Calculated properties

| Compound | Symmetry | System | Method | Remark | Result | observed |
|---|---|---|---|---|---|---|
| Au₃AgIn | P3m1 | - | DFT-PBE | - | lowest zone-centre optic mode frequency (negative when imaginary) 48.27 cm-1 | - |
| CdO | - | sheet | DFT-PBE | - | vacuum work function 4.26 eV | - |
| (110)-oriented CoPt₂Cu surface | Pmmm | 4.3 Å film | EAM (force field) | doubtful | surface energy γ 2.34 J m⁻² | - |
| Y4P2S3 | P-6m2 | I substituting for S, 1 in 9 | DFT-PBEsol | doubtful: it includes the strain energy of another functional's geometry | ΔE_sub 2.11 eV | - |
| Ba₂SnGe₅ | Amm2 | - | DFT-r2SCAN | doubtful: it includes the strain energy of another functional's geometry | formation energy from the elements -0.34 eV per atom | - |
| BiSbTe₃ | R3m | nanosheet, 3 layers | GLLB-SC | - | theoretical energy gap 0.62 eV | - |
| Sb₂As₂Se₃Te₃ | Cm | neutral Te vacancy defect (v(Te)) (site 2 of 3), 30-atom cell, from the pure elements | DFT (LDA) | doubtful: it includes the strain energy of another functional's geometry | formation energy 1.36 eV | - |
| (11-20)-oriented In₂ScAlAs₄ surface | P3m1 | 10.6 Å film | DFT-PBEsol | - | EA 3.91 eV | - |
| Ta3NbS8 | - | sheet | PET-OMat-S (machine-learned potential) | doubtful: the cell and its end members may not have kept one structure | mixing enthalpy ΔH_mix with respect to TaS₂ and NbS₂ in the same 2D structure -3.031 meV per atom | - |
| (101)-oriented PdPb₂ surface | I4/mcm | 4.5 Å film | DFT-PBEsol | - | theoretical energy gap 0.00 eV | bulk PdPb2 (C16, I4/mcm): band gap = 0 eV (a metal, no gap) |
| Se | P3₁21 | under -0.8% of biaxial strain in the (0001) plane | HSE06@PBE | - | theoretical largest energy gap near the Fermi level 0.712 eV; theoretical E_LUMO − E_HOMO 0.712 eV | unstrained Se (hexagonal selenium, P3121): band gap = 1.8 eV (quoted experimental value) |
| Ge₅SiN₈ | R-3m | - | DFT-PBE | - | lattice parameter a 5.827 angstrom; c 14.25 angstrom | - |
| NbMnGe4 | - | (100) film, about 8 Å thick ({001} on the underlying tetragonal axes), with Sn for the outermost Ge | DFT-PBE | - | mean distance to the closest neighbouring atom 2.678 angstrom; thickness excluding van der Waals radii 7.880 angstrom; first-neighbor distance from a substitutional site to the film's host atoms 2.969 angstrom | - |
| vacancy-ordered double perovskite Cs2SnCl6 | Fm-3m | (111) surface, 12.4 Å film | DFT-r2SCAN | - | mean distance to the closest neighbouring atom 2.720 angstrom; z_max − z_min of the slab's atomic positions 8.879 angstrom; minimum interatomic distance 2.446 angstrom | - |
| CsVBr₃ | P6₃/mmc | - | DFT-r2SCAN | not the ground state | largest on-site spin moment 2.576 Bohr magnetons | ordered moment = 1.87 μB (CsNiCl3 type, for V, neutron diffraction) |
| LiCaP | P31m | neutral Li vacancy defect (v(Li)), 27-atom cell, from the pure elements | MACE-MPA-0 (machine-learned potential) | - | formation energy 1.24 eV | - |
| (11-20)-oriented InGaBi₂ surface | P3m1 | 9.2 Å film | DFT-PBEsol | - | EA 3.88 eV | - |
| (10-10)-oriented LiC₆ surface | P6/mmm | 14.9 Å film | DFT-PBEsol | - | surface energy γ 4.07 J m⁻² | - |
| (11-20)-oriented MgInAlO₄ surface | R3m | 8.2 Å film | SevenNet-l3i5 (machine-learned potential) | - | surface energy γ 1.14 J m⁻² | - |
| ScGa₃Al₂N₆ | P3m1 | Ge-for-Ga substitution (Ge(Ga)) (site 1 of 3), 1 in 9 | DFT (LDA) | - | lattice parameter a 3.170 angstrom; c 15.60 angstrom; mean distance between the dopant and its 4 nearest neighbours 1.884 angstrom; ΔV/V (per-atom volumes) 0.407 % | - |
| VW₂NbS₈ | P3m1 | neutral S vacancy defect (Va(S)) (site 1 of 8), 36-atom cell, from the pure elements | MACE-MPA-0 (machine-learned potential) | doubtful: it includes the strain energy of another functional's geometry | formation energy 2.87 eV | - |
| (100)-oriented BiNbTe₄ surface | Pmn2₁ | 3.8 Å film | PET-OMAD-S (machine-learned potential) | - | surface energy γ 0.26 J m⁻² | - |
| HfVO4 | Cmmm | neutral N interstitial, 24-atom cell | DFT-PBEsol | - | largest atomic shift in the host crystal 0.701 angstrom | - |
| Nb2O5 | Pmmn | (010) surface, 19.3 Å film | HSE06@PBE | - | theoretical energy gap 3.22 eV | bulk Nb2O5 (amorphous): band gap = 3.4 eV |